At the r2SCANh level, rhombohedral LaGaO3 (R-3c) (+3.6% shear strain between [0001] and [1-100]) shows a computed lowest direct band-gap energy E_dir of 5.435 eV. When unstrained LaGaO3 (orthorhombic perovskite, Pnma) is measured, the band gap is 4.4 eV.

According to QSGW, O7 Sb2 Zn2 (No. 12) (ε_[001] = -1.2%, uniaxial) has a computed lowest direct band-gap energy E_dir of 5.292 eV.

At the DFT-HSE06 level, Ga4 S7 Sn1 (No. 7) shows a computed lowest direct band-gap energy E_dir of 3.498 eV. In the lab, Ga4 S7 Sn1 (Pc) shows a band gap of 3.1 eV.

According to HISS, C23H25NO4 (No. 2) (external pressure of 1 GPa) has a computed lowest direct band-gap energy E_dir of 2.840 eV.

At the HSE06@PBE level, Al1 B1 N2 (No. 115) ((110) biaxial strain, ε∥ = +3%, ε⊥ = 0) shows a computed lowest direct band-gap energy E_dir of 4.466 eV.

At the DFT-HSE06 level, Al1 C4 Cs2 Ga1 O12 (No. 2) (uniaxially strained by +2% along [100], zero transverse strain) shows a computed lowest direct band-gap energy E_dir of 6.072 eV and a median ħω of optical transitions of 14.72 eV.

According to HSE12, Ti5Pt3Ni2Ge5 (C2) (at 10 GPa) has a computed lowest direct band-gap energy E_dir of 1.440 eV.

According to PBE0, Ge1 I3 (No. 148) has a computed lowest direct band-gap energy E_dir of 3.667 eV.